Formula & Symmetry & Case & Functional & Remark & Result & experiment \\
\hline
Zn₂Sb₂O₅ & P3̄m1 & in the Cd₂Sb₂O₅ lattice & PBEsol & doubtful & mean density of states in a window of roughly ±0.2 eV centred on E_F 0.053 states/eV per atom & - \\
NbGaCS & R3m & - & optB88-vdW & - & mean density of states in a window of roughly ±0.2 eV centred on E_F 0.196 states/eV per atom; ⟨v_F⟩ 3.842 10⁵ m/s & - \\
alpha-cristobalite silicon(IV) oxide & - & +2% uniaxial deformation along [001] & PBEsol & doubtful & minimum optical phonon frequency ω_min at the Γ point (imaginary modes negative) 14.55 cm-1 & - \\
ZrHf₃O₈ & P4̄m2 & under biaxial strain of -0.75% in the (100) plane & PBEsol & - & E_strain 1.410 meV atom⁻¹; mean in-plane stress (negative in compression) -2.452 GPa & - \\
GaAlN₂ & R3̄m & - & PET-MAD-S 1.6 (machine-learned potential) & - & volume 8.8 A^3/atom & - \\
RbCs₃F₄ & Cmmm & - & PBE & - & unit-cell edge length a 8.537 Å; cell length b 12.07 Å; lattice constant c 4.263 Å; crystallographic density D_x 4.237 g/cc; nearest-neighbor distance averaged over all atoms 2.987 Å & - \\
Li₂ClF & P4/mmm & +1.5% uniaxial deformation along [100] & PBE & - & volume 13.3 A^3/atom & - \\
Cs2LiScCl6 & R-3m & +3.6% biaxial strain in the (10-10) plane & PET-MAD-S 1.6 (machine-learned potential) & - & E_strain 8.395 meV atom⁻¹; mean in-plane stress (negative in compression) 1.233 GPa & - \\
Si₂C₃ & I4̄m2 & -1.2% uniaxial deformation along [001] & GFN1-xTB (tight binding) & - & average electron effective mass 0.54 m_0 & - \\
Pb₃C₂Ge & P3m1 & - & r²SCAN+rVV10 & - & mean density of states in a window of roughly ±0.2 eV centred on E_F 0.203 states/eV per atom & - \\
NiPt₂TiSi₄ & Pm & under biaxial strain of +2.4% in the (010) plane & r2SCAN & - & theoretical E_g 0.00 eV & - \\
W₄SeTe₇ & Pm & under biaxial strain of +1.5% in the (001) plane & r²SCAN+D3(BJ) & - & unit-cell edge length a 6.299 Å; cell length b 3.525 Å; lattice constant c 13.93 Å; crystallographic density D_x 9.172 g/cc; nearest-neighbor distance averaged over all atoms 2.725 Å; shortest W–X distance (X in the first shell) 2.646 Å & - \\
Ni₂CoRuSi₈ & Cm & - & PET-OMat-S (machine-learned potential) & - & heat of formation -0.38 eV atom⁻¹ & - \\
B₂S₂Te & I4₁md & - & PBE & - & average electron effective mass 0.95 m_0 & - \\
tetragonal barium metatitanate & - & - & AM05 & - & volume 12.8 A^3/atom & volume = 12.86 Å³/atom (diffraction) \\
Ag₃Ca₃AsP₂ & P3 & - & rVV10 & doubtful: it includes the strain energy of another functional's geometry & heat of formation -0.77 eV atom⁻¹ & - \\
Si3Ge5 & Pmm2 & -1.5% biaxial strain in the (100) plane & r2SCAN & - & volume 21.2 A^3/atom & - \\
wurtzite GaP & P63mc & +1% biaxial strain in the (10-10) plane & PBEsol & - & volume 20.4 A^3/atom & unstrained GaP (F-43m): volume = 20.24 Å³/atom (diffraction) \\
zinc metasilicate & C2/m & -1.5% uniaxial deformation along [010] & rigid-ion Morse (force field) & doubtful: it relaxed to a cell whose proportions differ from the given one's by over 8% & volume 10.8 A^3/atom & unstrained ZnSiO3 (C2/c): volume = 11.05 Å³/atom (diffraction) \\
RuZr₂HfN₂ & Amm2 & - & PBEsol & - & volume 14.3 A^3/atom & - \\
HfTaSe4 & - & sheet, +2% uniaxial strain in its plane, at right angles to a shortest lattice vector & PBE & - & work function 4.84 eV & - \\
Sb2GeO5 & Cmc21 & - & PBE & doubtful: it includes the strain energy of another functional's geometry & heat of formation -1.38 eV atom⁻¹ & - \\
SnSi₄C₅ & P3m1 & - & HSE06@PBE & - & theoretical direct band gap 3.540 eV & - \\
red copper oxide & Pn3̄m & - & LDA & - & unit-cell edge length a 4.182 Å; crystallographic density D_x 6.499 g/cc; nearest-neighbor distance averaged over all atoms 1.811 Å & a = 4.2 Å (cubic), density = 6.14 g/cm³ (cuprite, 298 K, specific gravity) \\